{"formula": "Ge3P4", "sg": "P-43m", "xc": "evGW0", "calculated band gap [eV]": 0.89}
{"formula": "platinum", "sg": "Fm-3m", "xc": "PBEsol", "volume [Å³ per atom]": 15.0, "lab value": "volume = 15.09 Å³/atom (diffraction)"}
{"formula": "HfCoBe", "sg": "Pnma", "xc": "r2SCAN", "magnetic moment [μB per atom]": 0.00}
{"formula": "Ti5Si4", "sg": "P41212", "xc": "r2SCAN", "density [g/cm³]": 4.30, "energy above competing phases [meV/atom]": -21, "cohesive energy [eV/atom]": 5.50, "states at Fermi level [per eV per atom]": 0.60, "lab value": "density = 4.25 g/cm³ (tetragonal)"}
{"formula": "Cu2ZnSnSeS3", "sg": "Cm", "case": "temperature: 300", "xc": "Boltzmann equation in the hybrid HSE06", "mean lattice thermal conductivity at 300 K by the Boltzmann equation in HSE06 [W/(m K)]": 7.38, "lattice thermal conductivity in its worst direction at 300 K by the Boltzmann equation in HSE06 [W/(m K)]": 6.59, "ratio of the best direction's lattice thermal conductivity to the worst's at 300 K by the Boltzmann equation in HSE06": 1.31, "mean width of the phonons, as a share of their frequency, at 300 K by the Boltzmann equation in HSE06 [%]": 2.63, "share of the lattice thermal conductivity that is tunnelling between modes at 300 K by the Boltzmann equation in HSE06 [%]": 1.60}
{"formula": "ZnMnSi2O6", "sg": "P2_1/c", "xc": "r²SCAN+U", "volume [Å³ per atom]": 11.0}
{"formula": "Nb5W", "sg": "Cmmm", "xc": "the Boltzmann equation for a metal (r²SCAN, scaled by Ziman's formula, with PBEsol's spin-orbit correction)", "phonon-limited resistivity at 77 K by Ziman's formula in r2SCAN, with any correction for spin-orbit coupling [μΩ cm]": 3.03}
{"formula": "Pd4Ga3Ge", "sg": "R3", "xc": "r2SCAN", "product of λ and the phonons' mean square energy in r2SCAN, with any correction for spin-orbit coupling [meV²]": 56, "logarithmic mean energy of the phonons that couple in r2SCAN, with any correction for spin-orbit coupling [meV]": 13.2}